Calculated properties

According to r2SCAN+rVV10, W2CuO6 (#71) has a volume of 11.4 Å³/atom.
According to r2SCAN+rVV10, SnBiCl5 (#14) has a volume of 28.6 Å³/atom.
At the r2SCAN+U level, Sr3NiO5 (P4/mmm) shows a volume of 14.0 Å³/atom.
At the r2SCAN+rVV10 level, GaBiO2 (#72) shows a volume of 18.3 Å³/atom.
According to r2SCAN, Mn4Ti5 (#139) has a volume of 14.1 Å³/atom.
At the r2SCAN level, PdRu2O4 (Pm) shows a volume of 11.2 Å³/atom.
At the r2SCAN+U level, BaMnCrO6 (P21/m) shows a volume of 15.2 Å³/atom.
According to r2SCAN, dimanganese phosphide (#63) has a volume of 12.8 Å³/atom. Measurements on Mn2P (P-62m) find a volume of 12.26 Å³/atom (diffraction).
At the r2SCAN+rVV10 level, Co2Sc2Se5 (P-1) shows a volume of 22.4 Å³/atom.
According to r2SCAN, RuInSrO5 (#70) has a volume of 13.0 Å³/atom.
At the r2SCAN level, Mo2Pt3 (Immm) shows a volume of 15.2 Å³/atom.
At the r2SCAN+rVV10 level, clinocervantite (antimony tetroxide) (nonmagnetic calculation) shows a volume of 12.7 Å³/atom. Measurements on SbO2 (C2/c) find a volume of 12.66 Å³/atom (diffraction).
According to r2SCAN, ScFeO3 (#62) has a volume of 10.2 Å³/atom.
According to r2SCAN, Sn2CoMnY2 (#11) has a volume of 22.0 Å³/atom.
At the r2SCAN level, Pd2CoZr (#193) shows a volume of 15.1 Å³/atom.
According to r2SCAN+rVV10, HfGaSbO6 (#150) has a volume of 11.2 Å³/atom.
According to r2SCAN+U, CoTiO3 (R-3) has a volume of 10.3 Å³/atom. Experimentally, it has a volume of 10.27 Å³/atom (diffraction).
At the r2SCAN level, Ba3TeS2 (Pnma) shows a volume of 36.6 Å³/atom.
At the r2SCAN level, MoGaO2 (#2) shows a volume of 11.8 Å³/atom.
At the r2SCAN level, Os2Sr2O7 (#227) shows a volume of 13.0 Å³/atom.
According to r2SCAN+rVV10, Ru2SiO7 (#17) has a volume of 11.2 Å³/atom.
According to r2SCAN+rVV10, Mg2MoSe3 (P-1) has a volume of 20.3 Å³/atom.
At the r2SCAN level, Mg3Be2SiON4 (P3m1) shows a volume of 8.2 Å³/atom.
At the r2SCAN+rVV10 level, Cu3Y2As4 (#166) shows a volume of 19.7 Å³/atom.
At the r2SCAN level, Ag2SrAs2O7 (#1) shows a volume of 14.3 Å³/atom.
At the r2SCAN+U+rVV10 level, Mn2CoBiO6 (#11) shows a volume of 10.9 Å³/atom.
At the r2SCAN level, AgTmKO2 (#143) shows a volume of 16.2 Å³/atom.
According to r2SCANh, Cs7(CN)Br6 (R3) has a volume of 37.5 Å³/atom.
At the r2SCAN level, CuCa (#11) (nonmagnetic calculation) shows a volume of 24.6 Å³/atom.
At the r2SCAN0 level, BeF2 (P21/c) shows a volume of 12.0 Å³/atom. Measurements on BeF2 (P6222) find a volume of 12.43 Å³/atom (diffraction).
According to r2SCAN+rVV10, Th5CdSe4 (#166) has a volume of 27.1 Å³/atom.
According to HSE06, alpha-PbO2-type GeO2 (Pbcn) has a volume of 9.1 Å³/atom. In the lab, GeO2 (P42/mnm) shows a volume of 9.26 Å³/atom (diffraction).